HSE run on 1T-palladium diselenide, uniaxially strained by -1% along [0001] finished: volume = 20 Å³/atom; vs expt.: unstrained PdSe2 (Pbca): volume 21.20 Å³/atom (diffraction)
SCAN run on Li2Mg2SbAs [P4mm] finished: hole mass (harmonic mean over directions) = 0.399 m_e
DFT-LDA run on orthorhombic W-Fe compound W3Fe [Cmmm] finished: density of states within about 0.2 eV of the Fermi level = 0.768 states/eV per atom, mean Fermi velocity = 4.524 10⁵ m/s, spin polarisation near the Fermi level = -8.80 %, largest spin moment on one atom = 1.912 μB
GGA-PBEsol run on orthorhombic ordered Sr0.5Ca0.5Rh2Sn2 [Cmmm], +3% strain along the [001] axis, no transverse cell relaxation finished: density of states within about 0.2 eV of the Fermi level = 0.463 states/eV per atom, energy relative to the unstrained cell = 8.925 meV/atom, uniaxial stress, positive in tension = 3.956 GPa
PBEsol+D3 run on ferroelectric sodium nitrite, under an applied pressure of 10 GPa finished: lowest optical phonon at the zone centre (negative if imaginary) = 176.3 cm⁻¹
HSE06+D3 run on orthorhombic Sb2Se3 [Pnma], -2% biaxial strain in the (100) plane finished: lowest optical phonon at the zone centre (negative if imaginary) = 14.56 cm⁻¹
r²SCAN run on cubic tungsten [Im-3m], uniaxially strained by -0.5% along [111] finished: lattice constant a = 3.167 Å, density = 19.23 g/cm³, mean distance to the nearest neighbour = 2.730 Å, shortest distance from W to its first shell of neighbours = 2.730 Å, longest distance from W to its first shell of neighbours = 2.747 Å, mean transverse strain = 0.173 %; vs expt.: unstrained W (Im-3m): a = 3.16 Å (powder, Debye-Scherrer X-ray diffraction), density 19.1 g/cm³ (288 to 293 K)
GGA-PBEsol run on tetragonal lead bismuth oxyiodide [I4mm] finished: volume = 22 Å³/atom